Simulation summary

chalcopyrite-ordered Ga2SbAs
functional: DD-r²SCANH with spin-orbit coupling
theoretical band gap: 0.9 eV
lab value: GaAs0.5Sb0.5 (alloy, F-43m): band gap = 0.81 eV

Bi3GaO6 in Cmc21
functional: HSE06
theoretical band gap: 3.8 eV

Mg2MnF6 in P42/mnm
functional: HSE06
theoretical band gap: 5.5 eV

PbNi2V2O8 (lead nickel vanadate) in #110
functional: r²SCANh
theoretical band gap: 3.8 eV

Tl2CdGeTe4 in I-42m
functional: HSEsol
theoretical band gap: 0.6 eV

triclinic distrontium divanadate
functional: an optimally tuned hybrid with spin-orbit coupling
theoretical band gap: 6.0 eV
lab value: band gap = 2.97 eV (powder, UV-visible absorption edge)

GdGa in #63
functional: r2SCAN
theoretical band gap: 0.0 eV

Ge4SiSe6 in Cc
functional: HSE06
theoretical band gap: 1.8 eV

Ho2AlS in #63
functional: r²SCAN+rVV10
remark: 4f levels left out
theoretical band gap: 0.0 eV

LaZnPO in #166
functional: HSE06
theoretical band gap: 2.0 eV
lab value: LaZnPO (P4/nmm): band gap = 1.5 eV (approximate)

tetragonal silicon(IV) sulfide in #122
functional: B3LYP
theoretical band gap: 4.8 eV

PX-phase lead titanium oxide
functional: HSE06
theoretical band gap: 3.6 eV

KGd2CuSe4 in Cmcm
functional: r2SCAN
theoretical band gap: 1.1 eV

seligmannite PbCuAsS3
functional: HSE06
theoretical band gap: 1.7 eV
lab value: band gap = 1.33 eV (295 K)

Na2LiUO4 in #139
functional: HSE06
theoretical band gap: 3.7 eV

Sn3Te4 in #221
functional: HSE06
theoretical band gap: 0.0 eV

Al5As3Se3 in #8
functional: HSE06
theoretical band gap: 1.8 eV

Zn2WO4 in #44
functional: r2SCAN
theoretical band gap: 0.8 eV

Al2TcCl6 in Fm-3m
functional: r2SCAN
theoretical band gap: 1.3 eV

AcNi2Sn2 in #70
functional: r2SCAN
theoretical band gap: 0.0 eV

Y4Zr3O12 in #1
functional: HSE06
theoretical band gap: 5.9 eV

Bi3O2S3 in #139
functional: HSE06
theoretical band gap: 0.9 eV

AgZnGaTe3 in #122
functional: HSE06
theoretical band gap: 1.3 eV

Ag3BiMg2O6 in #167
functional: HSE06
theoretical band gap: 1.5 eV

Cu2ZnSnSe2S2 in #31
functional: HSE06
theoretical band gap: 1.1 eV

RaCaMgAs2 in #36
functional: r²SCAN+rVV10
theoretical band gap: 1.0 eV

Sr2Ca(BO3)2 in #15
functional: HSE06
theoretical band gap: 6.4 eV

ZrGa2 in #65
functional: r2SCAN
theoretical band gap: 0.0 eV

Mg3Se2S in Cc
functional: DD-RSH-CAM with spin-orbit coupling
theoretical band gap: 4.7 eV

RbNa2ScCl6 in C2
functional: HSE06
theoretical band gap: 5.8 eV

Bi2Ge2S5 in #164
functional: HSE06
theoretical band gap: 1.1 eV

chalcopyrite zinc germanium diphosphide
functional: HSE06+D3
theoretical band gap: 1.9 eV
lab value: band gap = 2.0 eV (single crystal, absorption edge and electroreflectance)